{"compound": "GeBiSbTe4", "space_group": "No. 11", "system": "freestanding sheet, 1L", "method": "rev-vdW-DF2", "CBM depth below vacuum [eV]": 4.3}
{"compound": "Mg2HgZnO4(010) surface", "space_group": "No. 38", "system": "12.0 Å thick layer", "method": "r2SCAN+rVV10", "CBM depth below vacuum [eV]": 4.8}
{"compound": "InGaSeTe", "space_group": "No. 156", "system": "freestanding sheet, 3-layer-thick film", "method": "HSE06@PBE", "remark": "doubtful", "CBM depth below vacuum [eV]": 4.2}
{"compound": "CsRbPtCl6(110) surface", "space_group": "No. 216", "system": "7.4 Å thick layer", "method": "DFT-PBEsol", "CBM depth below vacuum [eV]": 4.7}
{"compound": "H-lanthanum borate(010) surface", "system": "7.7 Å thick layer", "method": "PBE0@PBE", "remark": "doubtful", "CBM depth below vacuum [eV]": 1.0}
{"compound": "BeHgZnTe3(010) surface", "space_group": "No. 8", "system": "8.5 Å thick layer", "method": "PBE+D3(BJ)", "CBM depth below vacuum [eV]": 3.5}
{"compound": "SiGe", "space_group": "Iba2", "system": "(100) surface, 10.2 Å film, hydrogen-capped", "method": "revPBE", "CBM depth below vacuum [eV]": 3.9}
{"compound": "diamond cubic silicon(110) surface", "space_group": "No. 227", "system": "17.4-Å-thick slab passivated with hydrogen", "method": "DFT-PBE", "CBM depth below vacuum [eV]": 3.8}
{"compound": "In2AlSb3", "space_group": "P3m1", "system": "(11-20) surface, 6.8 Å film", "method": "HSE06@PBE", "CBM depth below vacuum [eV]": 4.3}
{"compound": "magnesium telluride", "system": "(10-10) thin film, with a thickness of about 12 Å", "method": "LAK", "CBM depth below vacuum [eV]": 3.0}
{"compound": "zinc-blende gallium phosphide(110) surface", "space_group": "No. 216", "system": "7.8 Å thick layer", "experiment": "electron affinity = 3.74 eV ((110) face, photoemission ionisation energy less the band gap)", "method": "DFT-HSE06", "CBM depth below vacuum [eV]": 3.9}
{"compound": "calcium fluoride(010) surface", "space_group": "No. 62", "system": "5.5 Å thick layer", "method": "PBE+D3(BJ)", "CBM depth below vacuum [eV]": 1.8}
{"compound": "Ga2AlP3", "space_group": "Imm2", "system": "(010) surface, 5.8 Å film", "method": "MS2", "CBM depth below vacuum [eV]": 5.2}
{"compound": "c-boron nitride(110) surface", "system": "5.1 Å thick layer", "experiment": "BN (cubic, F-43m): electron affinity = -0.3 eV", "method": "DFT-PBE", "CBM depth below vacuum [eV]": 3.9}
{"compound": "In3Ga3Se4Te2", "space_group": "No. 8", "system": "freestanding sheet, 2-layer-thick film", "method": "revTPSS", "remark": "doubtful", "CBM depth below vacuum [eV]": 4.1}
{"compound": "PbSnI6", "space_group": "No. 146", "system": "freestanding sheet, 1L", "method": "HSE06@PBE", "CBM depth below vacuum [eV]": 5.1}
{"compound": "zirconia(100) surface", "space_group": "No. 137", "system": "5.4 Å thick layer", "experiment": "ZrO2 (phase not stated): electron affinity = 2.07 eV", "method": "DFT-PBEsol", "CBM depth below vacuum [eV]": 2.2}
{"compound": "tin disulfide(001) surface", "space_group": "No. 227", "system": "7.8 Å thick layer", "experiment": "SnS2 (2H polytype, hexagonal layered, P-3m1): electron affinity = 4.16 eV (single crystal, (001) face, 300 K, IPES and XPS secondary electron cut-off)", "method": "DFT-PBE", "CBM depth below vacuum [eV]": 5.0}
{"compound": "Na2CdSnS4(001) surface", "space_group": "No. 121", "system": "9.9 Å thick layer", "method": "PBE+D3(BJ)", "CBM depth below vacuum [eV]": 5.7}
{"compound": "Ge2CrMoTe6", "system": "freestanding sheet", "method": "DFT-PBE", "CBM depth below vacuum [eV]": 4.8}
{"compound": "rutile titanium dioxide(001) surface", "system": "7.4 Å thick layer", "experiment": "TiO2 (rutile, P42/mnm): electron affinity = 3.9 eV (approximate)", "method": "DFT-r2SCAN", "CBM depth below vacuum [eV]": 4.0}
{"compound": "LiCaGaAs2(11-20) surface", "space_group": "No. 156", "system": "6.2 Å thick layer", "method": "DFT-PBEsol", "CBM depth below vacuum [eV]": 3.7}
{"compound": "In3P2As(100) surface", "space_group": "No. 119", "system": "4.3 Å thick layer", "method": "HSE03", "CBM depth below vacuum [eV]": 3.4}
{"compound": "SnGeTe2(010) surface", "space_group": "No. 8", "system": "4.3 Å thick layer", "method": "DFT-PBEsol", "CBM depth below vacuum [eV]": 4.0}
{"compound": "In2GaP3(100) surface", "space_group": "No. 44", "system": "6.0 Å thick layer", "method": "PW91", "CBM depth below vacuum [eV]": 4.7}
{"compound": "wurtzite cadmium sulfide(10-10) surface", "space_group": "No. 186", "system": "3.6 Å thick layer", "experiment": "CdS (P63mc): electron affinity = 4.5 eV", "method": "DFT-PBE", "CBM depth below vacuum [eV]": 3.7}
{"compound": "α-zinc chloride(110) surface", "system": "9.7 Å thick layer", "method": "DFT-PBEsol", "CBM depth below vacuum [eV]": 3.9}
{"compound": "zinc metastannate(001) surface", "space_group": "No. 12", "system": "5.9 Å thick layer", "method": "HSE06@PBE", "CBM depth below vacuum [eV]": 5.4}
{"compound": "In3Ga3S2Se4", "space_group": "No. 8", "system": "freestanding sheet, 1L", "method": "HSE06@PBE", "remark": "doubtful", "CBM depth below vacuum [eV]": 3.9}
{"compound": "NaLiCl2(11-20) surface", "space_group": "No. 166", "system": "11.3 Å thick layer", "method": "PBE+D3(BJ)", "CBM depth below vacuum [eV]": 1.8}
{"compound": "tetragonal barium peroxide(001) surface", "system": "13.7 Å thick layer", "method": "DFT-PBEsol", "CBM depth below vacuum [eV]": 2.3}
{"compound": "quartz (silica)", "space_group": "No. 152", "system": "(0001) surface plane, 10.9 Å thick layer", "experiment": "SiO2 (amorphous): electron affinity = 0.9 eV (298 K)", "method": "DFT-PBE", "CBM depth below vacuum [eV]": 4.1}